[SCAN+rVV10] cubic intermetallic FeCo2Ga (Fm-3m): volume = 11.2 Å³/atom [experiment: volume = 11.80 Å³/atom (diffraction)]
[MS1] trigonal lithium indium telluride LiInTe2 (P-3m1), uniaxial strain ∥ [11-20]: -1.5%: volume = 26.9 Å³/atom
[hybrid DFT (HSE06)] monoclinic intermetallic Zr4Fe4AlGa (C2/m): density of states within about 0.4 eV of the Fermi level = 0.405 states/eV per atom, highest zone-centre vibration of the computed cell = 349.2 cm⁻¹
[PET-OMat-S (machine-learned potential)] tetragonal zirconium platinum gallium arsenide Zr2Pt2GaAs (I-42d) (remark: without LO-TO splitting): highest zone-center phonon = 232 cm-1
[DFT (LDA)] tetragonal intermetallic CaY2Ag2Au (I4mm): formation energy = -0.56 eV/atom
[HSE06+D3(BJ)] HgSe (Pnma), -0.75% biaxial strain in the (100) plane: volume = 26.2 Å³/atom [experiment: unstrained HgSe (F-43m): volume = 28.07 Å³/atom (diffraction)]
[DFT (r2SCAN)] monoclinic CsLiHfBr4Cl2 (C2): formation energy = -2.00 eV/atom
[PET-OMat-S (machine-learned potential)] tetragonal intermetallic TaPd (P4/nmm), (001) in-plane biaxial strain of -1.5%: lowest optical phonon at the zone centre (negative if imaginary) = 123.6 cm⁻¹
[hybrid DFT (HSE06)] tetragonal Cs2HgGeSe4 (I-42m), uniaxial strain ∥ [110]: -1.2%: calculated smallest direct gap = 2.575 eV
[GW (G0W0 from HSE06)] orthorhombic Al3B2As5 (Imm2): calculated band gap = 1.70 eV
[DFT (r2SCAN)] tetragonal cesium sodium palladium hydride CsNaPdH2 (I4mm): calculated band gap = 0.61 eV
[hybrid DFT (HSE06)] Hf4AlB2Te (P-6m2), on the lattice of Hf4AlC2Te: calculated band gap = 0.00 eV
[DFT (LDA)] monoclinic BaSrBi2O2Se3 (Cm) (remark: doubtful): electron effective mass = 0.34 m_e
[PET-MAD-S 1.6 (machine-learned potential)] trigonal indium aluminum arsenide In5AlAs6 (P3m1) (remark: without LO-TO splitting): highest zone-center phonon = 363 cm-1
[Stillinger-Weber (force field)] monoclinic Cd3Zn3Se2Te4 (Cm): volume = 29.0 Å³/atom
[DFT (PBEsol)] tetragonal intermetallic MgY2 (P4/mmm): density of states within about 0.2 eV of the Fermi level = 1.331 states/eV per atom, Drude plasma energy (mean over directions) = 2.705 eV, Drude plasma energy (in the basal plane) = 2.836 eV, Drude plasma energy (along c) = 2.422 eV, resistivity times mean free path, ρλ (mean over directions) = 16.45 10⁻¹⁶ Ω m², resistivity times mean free path, ρλ (in the basal plane) = 15.37 10⁻¹⁶ Ω m²
[rev-vdW-DF2] trigonal indium aluminum nitride InAl2N3 (P-3m1): calculated band gap = 2.39 eV
[DFT (PBEsol)] CsCuSe (Cmcm): static dielectric constant = 6.2
[DFT (PBEsol)] monoclinic iridium cadmium aluminum boride Ir4Cd4AlB (C2/m): elastic Debye temperature = 278.0 K
[DFT (r2SCAN)] tetragonal tantalum titanium germanide TaTi3Ge2 (I4mm): formation energy = -0.56 eV/atom
[PET-MAD-S 1.6 (machine-learned potential)] monoclinic Sr4As2ClBr (P2/m): shear modulus (Hill average) = 20.62 GPa, Young's modulus (Hill average) = 50.43 GPa, Poisson's ratio (Hill average) = 0.223, longitudinal speed of sound in a polycrystal = 3.815 km/s, transverse speed of sound in a polycrystal = 2.279 km/s, elastic Debye temperature = 236.1 K
[DFT (r2SCAN)] monoclinic Ga2AsSb (Cm), uniaxial strain ∥ [100]: +3%: lowest optical phonon at the zone centre (negative if imaginary) = 52.74 cm⁻¹
[PBEsol+DMFT] NbZr3C2N2 (Cmmm): largest lasting moment of a d shell in the paramagnet = 0.094 μB, largest instantaneous moment of a d shell = 1.643 μB, mass enhancement of the quasiparticles = 1.034
[r2SCAN+D3(BJ)] TiAs2S6 (R3), -0.75% biaxial strain in the (0001) plane: volume = 23.2 Å³/atom